DFT results

formula	symmetry	case	expt.	theory	remark	volume [Å³ per atom]
ZnTe	P63/mmc	-	ZnTe (F-43m): volume = 28.08 Å³/atom (diffraction)	AM05	-	22.9
CuTa2Sb3	P-4m2	-	-	WC	-	19.3
Nb2WCo4Ag	#47	+1.5% strain applied along the [100] axis	-	PET-OMat-S (machine-learned potential)	-	13.9
Co3Ni5	#123	-	-	EAM (force field)	-	11.0
TiSn2S3Se3	R3	+1% uniaxial strain along [11-20]	-	PET-OMat-S+D3(BJ) (machine-learned potential)	-	23.0
Mn4OsGe	#65	-	-	PBEsol	doubtful	11.9
PbSn4Se5	#12	-	-	SevenNet-l3i5 (machine-learned potential)	-	28.3
ordered AlP0.125As0.625Sb0.25	#160	+1% biaxial strain parallel to (11-20)	-	PBEsol	-	24.4